Task: estimate the r2SCAN meta-GGA result for the (1 0 0) facet of Al$_3$Ag in P4/nmm, #129 (slab thickness = 7.2 Å).
Answer: average distance from each atom to its closest neighbor 2.749 Å, film thickness measured between the outermost atomic centers 5.676 Å and minimum distance between any two atoms 2.694 Å

Q: What does BLYP give for ZnRhSr$_2$ in R3m, #160 (remark: doubtful: it includes the strain energy of another functional's geometry)?
A: The ΔH$_f$ is -0.52 eV/atom.

Q: What does DFT (PBEsol) give for a $\mathrm{Au_{Ti}}$ center in ramsdellite titanium dioxide in Pnma, #62 (1 out of 8)?
A: The ΔE$_{sub}$ is 10.45 eV.

Task: estimate the r2SCAN+SOC result for a neutral $\mathrm{V_{W}}$ center in Pt$_5$W in Cmmm, #65 (in the platinum-rich limit, using a cell of 36 atoms) (remark: doubtful: it includes the strain energy of another functional's geometry).
Answer: formation energy -0.03 eV

Q: What does HISS give for Y5ScAsS5 in P1?
A: The average volume per atom is 20.9 A^3/atom.

Q: What does r2SCAN meta-GGA give for the (001) surface of RbK2H2F in I4/mmm (8.4 Å film)?
A: The electron affinity (EA) is 0.46 eV.

Q: What does r2SCAN meta-GGA give for the (10-10) facet of PdHfSi in P-62m, #189 (slab thickness = 13.2 Å)?
A: The surface energy σ is 2.04 J/m^2.

Q: What does DFT (PBEsol) give for FeMnTi$_2$ in Fm-3m, #225?
A: The ΔH$_f$ is -0.39 eV/atom.

Task: estimate the HSE06 hybrid DFT result for the (1 1 0) facet of GaNi$_2$Si in P4/mmm, #123 (slab thickness = 5.9 Å).
Answer: electronic DOS in a window of about ±0.2 eV centered on the Fermi energy 0.312 states/eV per atom

Task: estimate the DFT-LDA result for a $\mathrm{Sr_{Cs}}$ center in InCs$_2$F$_5$ in P4/mmm, #123 (1 out of 8) (remark: doubtful: it includes the strain energy of another functional's geometry).
Answer: ΔE$_{sub}$ -0.46 eV

Task: estimate the r2SCAN+D3(BJ) result for Ru substituting for Nb in 2H-NbSe2 in P63/mmc (1 in 8) (remark: doubtful).
Answer: ΔE$_{sub}$ 0.93 eV

Task: estimate the PBEsol+DMFT result for the (1 0 0) facet of NiCs$_2$Cl$_5$ in I4mm, #107 (slab thickness = 7.2 Å).
Answer: largest screened d-shell local moment in the paramagnetic phase 1.042 μB and largest instantaneous d-electron local moment 1.386 μB

Q: What does HSE06 hybrid DFT give for the (0 1 0) facet of Ga$_2$PtCa in Cmcm, #63 (slab thickness = 5.0 Å) (remark: doubtful)?
A: The electronic DOS in a window of about ±0.2 eV centered on the Fermi energy is 0.641 states/eV per atom.

Task: estimate the HISS result for the (11-20) facet of InCuPd$_2$ in P3m1, #156 (slab thickness = 8.7 Å).
Answer: computed band gap 0.00 eV

Q: What does r2SCAN meta-GGA give for Ti substituting for Y (next to 3 Ca, 12 Mg and 1 Y) in CaMg8Y3 in P3m1 (1 in 9)?
A: The ΔE$_{sub}$ is 1.45 eV.

Q: What does r2SCAN meta-GGA give for the (100) surface of In2MnTeO8 in Cmmm (9.9 Å film)?
A: The surface energy σ is 1.83 J/m^2.

Q: What does DFT (PBEsol) give for the (1 1 0) facet of In$_2$RhIr in Fm-3m, #225 (slab thickness = 6.8 Å)?
A: The work function is 4.81 eV.

Q: What does DFT (PBEsol) give for the (0001) facet of Pt$_3$Cr in P6$_3$/mmc, #194 (slab thickness = 11.2 Å)?
A: The magnetic moment per atom is 0.64 μ_B/atom.

Task: estimate the HSE06 hybrid DFT result for the (0001) facet of RuBa$_3$N$_3$ in P6$_3$/m, #176 (slab thickness = 5.5 Å).
Answer: electronic DOS in a window of about ±0.2 eV centered on the Fermi energy 1.031 states/eV per atom

Task: estimate the r2SCAN meta-GGA result for the (1 0 0) facet of LiNaSeO$_4$ in I-4, #82 (slab thickness = 5.3 Å).
Answer: computed band gap 4.98 eV

Task: estimate the r2SCAN meta-GGA result for a neutral $\mathrm{V_{In}}$ center (site 1 of 4) in GaIn$_2$P$_2$As in Pm, #6 (24-atom simulation cell) (remark: doubtful: the moment doesn't fit the electron count, so bands are partly filled on this k-mesh).
Answer: computed width of the largest electronic gap close to E$_F$ 0.288 eV and computed gap between the highest occupied and lowest unoccupied levels 0.000 eV

Task: estimate the r2SCAN meta-GGA result for ordered Hf$_{0.5}$Ti$_{2.5}$Rh$_4$In in P2/m, #10.
Answer: ΔH$_f$ -0.80 eV/atom

Q: What does PBEsol+D3(BJ) give for the (1 1 0) facet of SnAu in P4/mmm, #123 (slab thickness = 14.6 Å)?
A: The work function is 4.34 eV.

Task: estimate the r2SCAN meta-GGA result for BaIn2Sb in P4mm.
Answer: electronic DOS in a window of about ±0.4 eV centered on the Fermi energy 0.256 states/eV per atom

Q: What does DFT-LDA give for WTaS$_3$Te in Cm, #8 (remark: doubtful: it includes the strain energy of another functional's geometry)?
A: The ΔH$_f$ is -0.88 eV/atom.

Q: What does HSE06 hybrid DFT give for a $\mathrm{Ag_{Hg}}$ center in ordered Cd$_{0.75}$Hg$_{0.25}$Te in Amm2, #38 (1 out of 4) (remark: doubtful: it includes the strain energy of another functional's geometry)?
A: The ΔE$_{sub}$ is 0.97 eV.

Q: What does DFT (PBEsol) give for the (001) surface of Pb5S4Se in I4/m (11.9 Å film)?
A: The computed band gap is 1.13 eV.

Q: What does BEEF-vdW give for Re substituting for Mo in Ta7Mo in P4/mmm (1 in 4) (remark: doubtful: it includes the strain energy of another functional's geometry)?
A: The ΔE$_{sub}$ is -0.58 eV.

Task: estimate the MS1 result for L12 Rh$_3$Ta.
Answer: average volume per atom 14.3 A^3/atom
Experiment gives Rh3Ta (Pm-3m) a volume of 14.38 Å³/atom (diffraction).

Task: estimate the SOGGA result for AlCo$_4$Mn$_2$Si in C2/m, #12.
Answer: electronic DOS in a window of about ±0.4 eV centered on the Fermi energy 0.449 states/eV per atom, spin polarization near E$_F$ 78.15 % and largest local magnetic moment (spin contribution) 2.759 μB

Task: estimate the DFT (PBEsol) result for CrNaK$_2$H$_6$ in Fm-3m, #225.
Answer: average volume per atom 13.1 A^3/atom

Q: What does MACE-MPA-0 (machine-learned potential) give for GaFeV in I4mm, #107?
A: The arithmetic mean of the Voigt and Reuss shear moduli is 64.80 GPa, the modulus of elasticity (Hill average) is 168.1 GPa, the elastic constant C$_{11}$ is 170.0 GPa, the elastic constant C$_{12}$ is 110.2 GPa, the elastic constant C$_{13}$ is 119.0 GPa and the elastic constant C$_{33}$ is 225.0 GPa.